First-principles data

IrRuCrGe (F$\bar{4}$3m) by GGA-PBE → atomic volume 13.9 Å3/atom
Mn$_{4}$Li$_{5}$O$_{10}$ (P1) by r²SCAN → atomic volume 8.7 Å3/atom
Rb3BiSe3 (P213) by r2SCAN+rVV10 → atomic volume 36.6 Å3/atom
MoCr$_{3}$La$_{2}$Sr$_{2}$O$_{12}$ (C2/m) by r²SCAN → atomic volume 11.8 Å3/atom
VCuNaF$_{6}$ (P4$_{2}$nm) by r²SCAN → atomic volume 12.1 Å3/atom
TaMnO$_{3}$F (Cc) by r2SCAN+U → atomic volume 12.2 Å3/atom
BaInI3 (R3c) by r2SCAN+rVV10 → atomic volume 49.4 Å3/atom
BaMnRuSb2 (P4/nmm) by r²SCAN → atomic volume 26.5 Å3/atom
SrLiAs (Pnma) by GGA-PBE → atomic volume 23.5 Å3/atom; vs lab value: volume 23.13 Å³/atom (295 K, diffraction)
FeNaK$_{3}$Cl$_{6}$ (C2) by r2SCAN+U+rVV10 → atomic volume 34.2 Å3/atom; vs lab value: FeNaK3Cl6 (R-3c): volume 25.66 Å³/atom (84 K, diffraction)
Sn$_{3}$PbO$_{8}$ (P2$_{1}$/c) by r2SCAN+rVV10 → atomic volume 12.4 Å3/atom
Be$_{4}$SrO$_{5}$ (C2/c) by r2SCANh → atomic volume 9.5 Å3/atom